Calculated properties

Within DFT-LDA, AgInAsI (R3m) is found to have a formation energy of -0.3 eV per atom.
Within DFT (PBE), Pt4Ni4GeSi7 (Pm, No. 6) (biaxial ε_∥ = -2.4%, (001) plane) is found to have a lattice constant a of 7.797 Å, a lattice constant b of 3.432 Å, a lattice constant c of 8.171 Å, a density of 9.791 g/cm³, a mean distance to the nearest neighbour of 2.346 Å and a shortest distance from Ge to its first shell of neighbours of 2.383 Å.
GaAlO3 (Pmn21, No. 31) (biaxial ε_∥ = -1%, (001) plane) was studied in DFT (PBEsol), where its energy relative to the unstrained cell equals 1.748 meV/atom and its mean in-plane stress, positive in tension equals -1.477 GPa.
CaMgPCl (R3m, No. 160) was studied in RPBE, where its calculated smallest direct gap equals 2.154 eV.
Within SevenNet-l3i5 (machine-learned potential), ZnSc2O4 (Fd-3m) is found to have a longitudinal speed of sound in a polycrystal of 7.411 km/s, a transverse speed of sound in a polycrystal of 3.980 km/s and an elastic Debye temperature of 574.9 K.
Y2Co3P4 (Ibam, No. 72) was studied in DFT (PBE), where its formation energy equals -1.0 eV per atom.
Measurements on HfTiO4 (orthorhombic, Pbcn) find an optical gap of 3.42 eV (film, annealed, indirect allowed transition, XPS Hf:Ti 0.38:0.62, optical absorption). hafnium titanate (P21, No. 4) was studied in mBJ, where its calculated band gap equals 3.5 eV.
Within DFT (PBEsol), Pt3Ni3GeSi2 (I-4m2, No. 119) (biaxial ε_∥ = -0.75%, (001) plane) is found to have a volume of 14 Å³ per atom.
Within DFT (PBE), B2NP (P-4m2, No. 115) is found to have an elastic constant C13 of 108.4 GPa, an elastic constant C33 of 492.4 GPa and an elastic constant C44 of 239.9 GPa.
Sr3Hf2SnO9 (P-3m1, No. 164) was studied in GLLB-SC, where its calculated smallest direct gap equals 7.738 eV.
Within DFT (PBE), PrCr3B3 (P63/mmc) is found to have a volume of 13 Å³ per atom.
Within DFT-LDA, Y2Sc4GaN7 (R3m) (remark: doubtful: it includes the strain energy of another functional's geometry) is found to have a formation energy of -1.9 eV per atom.
In experiments on Cu3NbS4 (P-43m), the volume is 20.80 Å³/atom (294 K, diffraction). sulvanite-type copper niobium sulfide was studied in DFT (r2SCAN), where its volume equals 21 Å³ per atom.
Within MACE-MPA-0 (machine-learned potential), La2NiLiSb4 (P-4m2, No. 115) (biaxial ε_∥ = +2%, (100) plane) is found to have a volume of 26 Å³ per atom.
AlTaO4 (Cmmm) was studied in HSE06@PBE, where its calculated band gap equals 3.7 eV.
SrHF (F-43m) (+0.75% biaxial strain in the (001) plane) was studied in DFT (PBEsol), where its density equals 3.682 g/cm³, its mean distance to the nearest neighbour equals 2.508 Å, its shortest distance from Sr to its first shell of neighbours equals 2.508 Å, its longest distance from Sr to its first shell of neighbours equals 2.508 Å and its strain normal to the (001) plane equals -0.511 %.